Simulation summary

Within GFN1-xTB (tight binding), rhombohedral SnSi6C7 (R3m) (+4.5% shear, axes [0001] and [1-100]) is found to have an elastic strain energy of 7.377 meV atom⁻¹ and a shearing stress of 4.571 GPa. hexagonal NaBaBi (P-62m) (+2.25% biaxial strain parallel to (0001)) was studied in PBEsol, where its mean atomic volume equals 37.1 Å^3/atom. Experimentally, unstrained NaBaBi (P-62m) has a volume of 36.16 Å³/atom (diffraction).